tetragonal perovskite TiPbO$_{3}$, +1.6% biaxial strain in the (110) plane by PBE+U (remark: doubtful) => effective mass of electrons 0.95 m_0
Ti$_{3}$GeO$_{8}$ (space group Cmmm, #65), -2.4% biaxial strain in the (010) plane by PBE => effective mass of electrons 0.86 m_0
TlAuSe$_{2}$ (space group I$\bar{4}$m2, #119), -1% biaxial strain in the (001) plane by r²SCAN => DOS near E$_{F}$ (about ±0.2 eV) 0.716 states/eV per atom, mean carrier speed at the Fermi energy 4.055 10⁵ m/s, elastic strain energy 0.568 meV atom⁻¹, mean in-plane stress (negative in compression) -0.322 GPa
In3AlP2As2 (space group Pmm2), +3% biaxial strain in the (001) plane by PBE => volume per atom 27.1 Å3/atom
MnSe$_{2}$ (space group Pa$\bar{3}$, #205) by PBEsol => DOS near E$_{F}$ (about ±0.4 eV) 0.734 states/eV per atom, spin polarisation near the Fermi level -87.77 %, maximum local spin moment 1.138 μ_B [measured: MnSe2 (pyrite, Pa-3): ordered moment 5 μB (for Mn)]
ZnMgO$_{2}$ (space group P$\bar{6}$m2, #187), +0.8% uniaxial strain along [0001] by PBEsol => elastic strain energy 0.313 meV atom⁻¹, σ (uniaxial, tension positive) 1.247 GPa
cubic perovskite ZrSrO$_{3}$ by r²SCAN => bulk modulus 167 GPa [measured: ZrSrO3 (Pnma): bulk modulus 157 GPa (powder, quoted from McKnight et al. and Knight and Bull)]
Ge$_{2}$Si (space group C2/m, #12), +0.5% biaxial strain in the (001) plane by Tersoff (force field) (remark: without LO-TO splitting) => highest-frequency Γ mode without LO–TO splitting 492 1/cm
CaMnSO2 (space group P4/mmm), at 6 GPa by PBE => DOS near E$_{F}$ (about ±0.4 eV) 0.256 states/eV per atom, maximum local spin moment 2.499 μ_B
TiAlFeO$_{5}$ (space group Cmc2$_{1}$, #36) by PBE+U => maximum local spin moment 4.310 μ_B
CrAg$_{4}$F$_{7}$ (space group F$\bar{4}$3m, #216) by PBE+U => lattice parameter a 9.661 angstrom
Dion–Jacobson layered perovskite Nb$_{2}$LaCsO$_{7}$ by SCAN (remark: doubtful: it includes the strain energy of another functional's geometry) => heat of formation -3.19 eV atom⁻¹
NbZr$_{2}$N$_{3}$ (space group Immm, #71), -1.2% biaxial strain in the (001) plane by PBE => first-shell Nb bond distance (max.) 2.278 angstrom, strain component in the direction normal to (001) 1.022 %
Hg$_{2}$SO$_{4}$ (space group P2/c, #13), -1% biaxial strain in the (001) plane by PET-OMat-S+D3(BJ) (machine-learned potential) => volume per atom 17.3 Å3/atom [measured: unstrained Hg2SO4 (P2/c): volume 16.59 Å³/atom (295 K, diffraction)]
Pt$_{4}$Se$_{5}$Te$_{3}$ (space group P3m1, #156) by rev-vdW-DF2 => volume per atom 22.2 Å3/atom
Ti$_{2}$SrCaO$_{6}$ (space group P4/mmm, #123) by MACE-MPA-0+D3(BJ) (machine-learned potential) => volume per atom 11.8 Å3/atom
TiZrPb$_{2}$O$_{6}$ (space group P4mm, #99) by PBE => lattice parameter a 5.672 angstrom, length of lattice vector c 4.433 angstrom, mass per unit volume 7.560 g/cm³, average nearest-neighbor distance 2.047 angstrom
ZnPbTe$_{2}$ (space group R3m, #160) by HSE06@PBE => theoretical band gap 0.74 eV
α-quartz BeF2 (space group P3121), +1.5% biaxial strain in the (0001) plane by PBEsol => ε$_{s}$ 3.5
Tl$_{3}$SbTe$_{3}$ (space group R3m, #160) by GW (G0W0 from PBE) => theoretical band gap 0.97 eV
FeAgOSe (space group R3m, #160) by SCAN => DOS near E$_{F}$ (about ±0.2 eV) 0.669 states/eV per atom, mean carrier speed at the Fermi energy 2.253 10⁵ m/s, spin polarisation near the Fermi level -56.90 %, maximum local spin moment 3.693 μ_B
Pd$_{5}$PtFe$_{6}$ (space group P4/mmm, #123), -2.4% uniaxial strain along [100] by EAM (force field) => volume per atom 13.2 Å3/atom
SnZnCdO$_{4}$ (space group Pmc2$_{1}$, #26), at 4 GPa by PBE => volume per atom 12.1 Å3/atom
Ti$_{2}$ScLuO$_{7}$ (space group C2/c, #15) by SCAN (remark: doubtful: it includes the strain energy of another functional's geometry) => heat of formation -3.64 eV atom⁻¹